Computed values

Task: estimate the GGA-PBE result for O substituting for S in rock-salt SrS in Fm-3m (1 in 16).
Answer: computed widest gap near the Fermi level 2.577 eV and computed gap between filled and empty levels 2.577 eV
Experiment gives undoped SrS (Fm-3m) a band gap of 4.1 eV.

Task: estimate the PBE+D3(BJ) result for a nanosheet of vanadium(III) oxybromide in Pmmn (thickness of 2 layers).
Answer: density of states within about 0.2 eV of the Fermi level 0.771 states/eV per atom, spin polarisation near the Fermi level 100 % and largest spin moment on one atom 1.886 μB

Q: What does optB88-vdW give for the neutral point defect $\mathrm{V_{P}}$ (site 2 of 3) in B$_{3}$Al$_{3}$P$_{5}$As in Pmm2 (periodic cell with 24 atoms) (remark: doubtful: the moment doesn't fit the electron count, so bands are partly filled on this k-mesh)?
A: The net spin moment of the cell is 0.697 μB and the largest spin moment on one atom is 0.094 μB.

Task: estimate the r²SCAN result for the (100) surface of In3NAs2 in I-4m2 (8.1 Å film).
Answer: mean distance to the nearest neighbour 2.384 Å, distance between the film's outermost nuclei 6.872 Å and shortest distance between two atoms 2.131 Å

Task: estimate the GGA-PBEsol result for a neutral Ga vacancy (site 1 of 4) in Ga4AlAs2Sb3 in R3m (30-atom cell).
Answer: density of states within about 0.4 eV of the Fermi level 0.274 states/eV per atom

Q: What does PBE+D3(BJ) give for a sheet of W3MoTe7Se in Pm (2 layers)?
A: The mean distance to the nearest neighbour is 2.712 Å, the height between the outermost atoms is 24.11 Å and the mean spacing of the layers is 13.42 Å.

Q: What does GGA-PBEsol give for the (11$\bar{2}$0) surface plane of Cd$_{2}$MgSeTe$_{2}$ in P3m1 (slab thickness = 9.1 Å)?
A: The computed band gap is 1.51 eV.

Q: What does GGA-PBEsol give for the point defect $\mathrm{Sb_{Te}}$ (next to 2 Mo and 1 W) in a sheet of WMoTe$_{4}$ (1/24 substitution) (remark: doubtful)?
A: The work function is 4.78 eV.